First-principles data

Rb2AcOsO6 (space group Fm-3m), Sr substituting for Rb, 1 in 8
functional: HISS
remark: doubtful: the cells may be in different spin or electronic states, so their differences needn't come from the stated change
electronic density of states near the Fermi level (within about 0.4 eV): 0.256 states/eV per atom

Zr₂NiCu(100) surface (space group P2₁/m), 9.9 Å film
functional: vdW-DF3-opt2
electronic density of states near the Fermi level (within about 0.2 eV): 1.025 states/eV per atom

Mg₃Sn₅O₈ (space group Pm)
functional: DD-r²SCANH
calculated largest gap near EF: 1.635 eV
calculated energy separation between the highest filled and lowest empty states: 1.635 eV

Co₄Al₅Si (space group P-1), substitutional Ga on the Co site (12-fold site), 1 in 12
functional: PBEsol
electronic density of states near the Fermi level (within about 0.4 eV): 0.579 states/eV per atom

La₃FeGa₃Ge₂(10-10) surface (space group P-62m), 6.2 Å film
functional: N12
electronic density of states near the Fermi level (within about 0.2 eV): 1.162 states/eV per atom

Cs₃MnI₅ (space group I4/mcm), neutral vacant Cs site (11-fold site), 36-atom cell, from the pure elements
functional: r2SCAN
E_f: 4.45 eV

Zr₆MnZn₅ (space group Immm)
functional: SevenNet-0 (machine-learned potential)
volume per atom: 18.4 Å³ per atom

Ru3PtPd2Si3 (space group Pm), neutral Pt vacancy, 36-atom cell
functional: rev-vdW-DF2
electronic density of states near the Fermi level (within about 0.4 eV): 0.712 states/eV per atom

cuprous aluminum tetrachloride (space group I-4), substitutional Zn on the Cu site, 20% Zn
functional: PBEsol+D3
remark: doubtful
calculated largest gap near EF: 1.477 eV
expt.: undoped CuAlCl4 (P-42c): optical gap 4.3 eV (powder, diffuse reflectance edge)

La₅RuTe₄ (space group I4/m)
functional: PET-OMAD-S (machine-learned potential)
E_f: -1.24 eV per atom

LuAlNb2O8 (space group P1)
functional: HSE06
calculated largest gap near EF: 4.905 eV
calculated energy separation between the highest filled and lowest empty states: 4.905 eV

WPtNi(100) surface (space group I4mm), 5.4 Å film
functional: vdW-DF-cx
calculated band gap: 0.00 eV

LiAuHg₄In₂S₈ (space group Pm)
functional: PBEsol
CBM effective mass: 0.20 m0

NaBa₂Sr₂Ta₃O₁₂ (space group Fmmm)
functional: HSE06
avg. distance from Sr to its 12 NNs: 2.887 angstrom

TaW3S7Te (space group P1), Br substituting for S (site 3 of 7), 1 in 14
functional: mBEEF
remark: doubtful: it includes the strain energy of another functional's geometry
substitutional energy: 0.33 eV

TiNb₂(110) surface (space group I4/mmm), 11.5 Å film
functional: optB88-vdW
electronic density of states near the Fermi level (within about 0.2 eV): 1.672 states/eV per atom

Cd₃STe₂(010) surface (space group Imm2), 13.3 Å film
functional: HISS+SOC
calculated smallest valence-to-conduction band gap at the same k-point: 2.057 eV

Nb₆CP₂ (space group C2/m), substitutional vanadium on the Nb site (14-fold site), 1 in 18
functional: r2SCAN
electronic density of states near the Fermi level (within about 0.4 eV): 0.453 states/eV per atom

CaPt₂Ga₂(100) surface (space group P4/nmm), 6.1 Å film
functional: vdW-DF3-opt2
electronic density of states near the Fermi level (within about 0.2 eV): 0.308 states/eV per atom

Pd12AuIn3 (space group P4/mmm), Pb substituting for In (site 2 of 2), 1 in 6
functional: PBEsol
substitutional energy: 0.74 eV

CoNiCu2 (space group P3m1), (11-20) surface, 7.4 Å film
functional: r2SCAN
vacuum work function: 4.35 eV

MgScGa (space group P31m), neutral Ga vacancy (next to 6 Mg and 3 Sc), 27-atom cell, from the pure elements
functional: PBEsol
E_f: 1.77 eV

Ag₃PTe₄ (space group Pmn2₁)
functional: r2SCAN
crystal density: 5.915 g/cm^3
mean distance to the closest neighbouring atom: 2.594 angstrom
lattice parameter a: 8.747 angstrom
unit-cell edge length b: 7.616 angstrom
lattice constant c: 7.290 angstrom
avg. NN distance (Te): 2.500 angstrom

Mg2Ga2S5 (space group P-3m1), sheet, 2 layers
functional: TASK
EA: 3.07 eV

Hf4AlP (space group I422), Ti substituting for Hf, 1 in 16
functional: r²SCAN+SOC
remark: doubtful: it includes the strain energy of another functional's geometry
substitutional energy: 0.24 eV

Cs₂AgAuBr₆ (space group I4/mmm)
functional: MACE-MPA-0 (machine-learned potential)
E_f: -1.08 eV per atom

stannite Cu2CdSnSe4 (space group I-42m), Rh substituting for Sn, 1 in 4
functional: PBEsol
calculated energy separation between the highest filled and lowest empty states: 0.000 eV

Ti₃Pd₃Ge₂Si(10-10) surface (space group P-62m), 22.6 Å film
functional: r²SCAN+D3(BJ)+SOC
vacuum work function: 3.70 eV

LaPdGeP (space group P4/nmm), neutral vacant P site, 32-atom cell
functional: BLYP
electronic density of states near the Fermi level (within about 0.4 eV): 0.520 states/eV per atom

Heusler LiRhGa₂
functional: LDA
electronic density of states near the Fermi level (within about 0.4 eV): 0.374 states/eV per atom

TiCo₆P₄ (space group P-6m2), substitutional C on the P site (6-fold site), 1 in 12
functional: r²SCAN+rVV10
electronic density of states near the Fermi level (within about 0.4 eV): 0.719 states/eV per atom

BaH₂O₇Cl₂ (space group C2/c), substitutional Te on the Cl site, 1 in 4
functional: AM05
remark: doubtful: it includes the strain energy of another functional's geometry
substitutional energy: -1.61 eV